Calculated properties

- CuAu-ordered Al0.5Ga0.5N (P-4m2, tetragonal): DFT (PBEsol) lattice constant a 3.142 Å, lattice constant c 4.424 Å, density 4.741 g/cm³, mean distance to the nearest neighbour 1.909 Å, shortest distance from Al to its first shell of neighbours 1.895 Å, longest distance from Al to its first shell of neighbours 1.895 Å
- ordered InP0.75Sb0.25 (Cm, monoclinic): PET-OMat-S (machine-learned potential) lowest optical phonon at the zone centre (negative if imaginary) 38.99 cm⁻¹
- fcc gold: DFT-LDA volume 17 Å³/atom; vs expt.: volume 16.96 Å³/atom (diffraction)
- BaSrZr2O6 (Pmm2): MACE-MPA-0 (machine-learned potential) shear modulus (Hill average) 73.69 GPa, Young's modulus (Hill average) 188.6 GPa, Poisson's ratio (Hill average) 0.280, longitudinal speed of sound in a polycrystal 6.604 km/s, transverse speed of sound in a polycrystal 3.653 km/s, elastic Debye temperature 489.8 K
- ZnFeCr4S8 (F-43m, cubic): DFT (PBEsol) (remark: not the ground state) largest spin moment on one atom 3.051 μB
- Mo6CoIr (Pm-3, cubic), under biaxial strain of +0.75% in the (111) plane: PW91 net magnetic moment 0.2 μB/atom
- cubic BAs (F-43m), -2.4% biaxial strain in the (001) plane, other dimensions held: DFT (PBE) mean distance to the nearest neighbour 2.054 Å, shortest distance from B to its first shell of neighbours 2.054 Å, longest distance from B to its first shell of neighbours 2.054 Å
- Ba2CoMnO5 (Ima2, orthorhombic): PBE+U lattice constant a 5.683 Å, lattice constant b 5.719 Å, lattice constant c 16.43 Å
- gallium (Ga) (Cmce, orthorhombic), under biaxial strain of +0.5% in the (100) plane: DFT (PBEsol) (remark: doubtful: the k-mesh, or the interpolation on it, may be too coarse) volume 19 Å³/atom; vs expt.: unstrained Ga (Cmce): volume 19.47 Å³/atom (diffraction)
- hexagonal gadolinium oxide (P-3m1, trigonal), +1.6% axial strain in the [0001] direction: DFT (r2SCAN) largest spin moment on one atom 6.753 μB
- B3 aluminum antimonide: GW (G0W0@LDA) theoretical band gap 1.6 eV; vs expt.: band gap 1.6 eV (300 K)
- TaSTe (R3m), on the lattice of ReSTe: PBE+D3(BJ) theoretical band gap 0.0 eV